Simulation summary

When MnFePtCo (Pmmm) (biaxially strained by -1% in the (100) plane) is calculated with PET-OMat-S (machine-learned potential), the volume is 11.4 Å³/atom. When Ag2V3S6Te (P-62m) is calculated with PET-MAD-S 1.6 (machine-learned potential), the volume is 17.9 Å³/atom. As measured, Ag2V3S6Te (P-62m) has a volume of 17.74 Å³/atom (293 K, diffraction). We ran PBE+D3(BJ) on GaAlP2 (P3m1) and found that its volume is 20.5 Å³/atom. When Na6ZnS4 (P63mc) is calculated with r2SCAN, the volume is 21.3 Å³/atom. We ran PW91 on Nb2Mo4IrPt (Pm) (+1.6% axial strain in the [010] direction) and found that its volume is 16.4 Å³/atom. We ran CHGNet 0.3.0+D3(BJ) (machine-learned potential) on InTe (P63/mmc) (-0.8% uniaxial strain along [11-20]) and found that its volume is 35.0 Å³/atom. Measurements on unstrained InTe (Fm-3m) find a volume of 29.22 Å³/atom (diffraction). We ran rigid-ion Morse (force field) on MgZn7O8 (Cm) (+2% uniaxial strain along [100]) and found that its volume is 11.8 Å³/atom. We ran PBE on YNi2Si2 (I4/mmm) (+2% axial strain in the [001] direction) and found that its volume is 15.1 Å³/atom. In experiments on unstrained YNi2Si2 (I4/mmm), the volume is 14.97 Å³/atom (diffraction).